When neutral Ga on the As site (site 7 of 8) in trigonal Al$_3$As$_4$Ga (P3m1) (64-atom cell) is calculated with DFT-PBEsol (remark: doubtful), the net spin moment of the cell is 0.118 μB and the largest spin moment on one atom is 0.016 μB.
When the (10-10) surface of Ni2Cu7 (P-31m) (15.0 Å film) is calculated with DFT-PBEsol, the work function is 4.49 eV.
When the (110) monoclinic Ir$_3$Se$_2$Te$_4$ surface (C2/m) (15.4 Å film) is calculated with DFT-r2SCAN, the mean distance to the nearest neighbour is 2.529 Å, the distance between the film's outermost nuclei is 15.09 Å and the shortest distance between two atoms is 2.329 Å.
We ran DFT-r2SCAN on a Sn-for-Al substitution (next to 6 Al and 6 Cu) in rhombohedral Al$_4$Cu$_3$ (R$\bar{3}$m) (2.78% Sn) and found that its lattice constant a is 2.803 Å, its lattice constant c is 43.01 Å, its mean distance from the doped site to its 12 nearest neighbours is 2.780 Å and its change in volume per atom is 1.183 %.
We ran DFT (LDA) on the (110) β-NOTa surface (P2$_1$/c) (3.5 Å film) and found that its calculated smallest direct gap is 1.782 eV. Measurements on bulk NOTa (P21/c) find a smallest direct gap of 2.67 eV (powder, optical).
We ran DFT (LDA) on Ga2Te5 (Cmc21) (remark: doubtful: it includes the strain energy of another functional's geometry) and found that its energy of formation is -0.17 eV/atom.
We ran PET-MAD-S 1.6+D3(BJ) (machine-learned potential) on monoclinic Br$_3$I$_5$Li$_2$Y$_2$ (Cm) and found that its energy of formation is -1.94 eV/atom.
When trigonal C$_4$MoSiTi$_2$ (P3m1) is calculated with DFT-HSE06, the density of states within about 0.4 eV of the Fermi level is 0.277 states/eV per atom.
We ran DFT-r2SCAN on the (100) monoclinic C$_5$Nb$_2$Ti$_3$ surface (C2/m) (17.8 Å film) and found that its work function is 3.93 eV.
We ran DFT-HSE06 on In8PAs7 (Pmm2) and found that its calculated widest gap near the Fermi level is 0.464 eV and its calculated gap between filled and empty levels is 0.464 eV.
When the (100) surface of V3PtN (C2/m) (17.6 Å film) is calculated with HSE03, the calculated band gap is 0.00 eV.
We ran DFT-r2SCAN on orthorhombic Al$_2$NiSc (Cmcm) and found that its lattice constant a is 3.988 Å, its lattice constant b is 9.504 Å, its lattice constant c is 6.656 Å, its density is 4.150 g/cm³, its mean distance to the nearest neighbour is 2.468 Å and its shortest distance between two atoms is 2.415 Å.
When a neutral H vacancy (site 1 of 3) in SrMg2H6 (P4/mmm) (72-atom cell) is calculated with DFT-HSE06, the calculated widest gap near the Fermi level is 1.982 eV, the calculated gap between filled and empty levels is 1.069 eV, the net spin moment of the cell is 1 μB and the largest spin moment on one atom is 0.028 μB.
We ran DFT-r2SCAN on a neutral N vacancy (site 3 of 8) in Ti3Mo4RuN8 (Cm) (32-atom cell, from the pure elements) and found that its defect formation energy is 2.34 eV.
We ran DFT-r2SCAN on a neutral I vacancy in Rb3OI (P63/mmc) (30-atom cell) and found that its mean outward shift of the defect site's first shell of neighbours is 0.009 Å and its largest shift of a host atom is 0.024 Å.
When the (110) cubic InRhRuTi surface (F$\bar{4}$3m) (8.8 Å film) is calculated with HISS, the work function is 4.28 eV.